Simulation summary

We ran r²SCAN+D4 on TeF4 (space group P212121) and found that its volume per atom is 14.7 Å³ per atom. Experimentally, it has a volume of 16.07 Å³/atom (diffraction).
When KNaPtTe2 (space group Cmc21) is calculated with r²SCAN+rVV10, harmonic, the lowest r2SCAN vibrational frequency among modes that double the unit cell (negative for an imaginary mode) is -15 cm^-1, the ω$_{max}$(Γ) (r2SCAN, no LO-TO splitting) is 190 cm^-1, the minimum optical phonon frequency at q = 0 (r2SCAN, imaginary given as negative) is -20 cm^-1, the phonon cutoff frequency from r2SCAN is 198 cm^-1 and the frequency of the leading phonon instability in r²SCAN (negative, 0 if no mode is unstable) is -20 cm^-1.
When cubic OsIr$_3$ (space group Pm$\bar{3}$m) is calculated with G0W0 from r²SCAN, the hot-electron lifetime at 2 eV (G0W0) is 4.0 fs, the single-shot GW inelastic MFP of excited electrons at 2 eV is 3.3 nm, the single-shot GW inelastic MFP of excited electrons at 5 eV is 2.1 nm, the hot-hole lifetime at 2 eV (G0W0) is 6.6 fs and the G0W0 hole inelastic mean free path at 2 eV is 4.0 nm.
We ran DFT-r2SCAN on Zn2SeS (space group P-4m2) and found that its lattice thermal conductivity κ$_a$ at room temperature from r2SCAN BTE calculations is 19.87 W/(m·K), its b-axis lattice thermal conductivity at room temperature from the Boltzmann transport equation with r2SCAN is 19.87 W/(m·K), its c-axis κ$_{lat}$ at room temperature from first-principles Boltzmann transport (r²SCAN) is 17.58 W/(m·K), its phonon mean free path at which the normalized cumulative κ$_L$ reaches 0.5 (BTE with r2SCAN, T = 300 K) is 288.1 nm, its isotope-pure κ$_{ph}$ at room temperature, averaged over directions (BTE, r2SCAN) is 20.08 W/(m·K) and its Γ$_{4ph}$/Γ$_{total}$ of heat-carrying phonons at room temperature (r2SCAN, BTE) is 14.0 %.
We ran linear response in PBEsol on orthorhombic TmZr$_2$Sn (space group Cmcm) and found that its electron-phonon coupling constant λ is 0.26.
We ran DD-r²SCANH with spin-orbit coupling on tetragonal MgIn$_2$SnAs$_4$ (space group I$\bar{4}$2m) and found that its calculated band gap E$_g$ is 0.93 eV.
When Zr3SiN (space group Cmcm) is calculated with DFT-r2SCAN, the total magnetic moment per atom is 0.00 μB/atom.
We ran r²SCANh on tetragonal CuMg$_2$InSe$_4$ (space group I$\bar{4}$2m) and found that its static ε$_r$ is 8.2.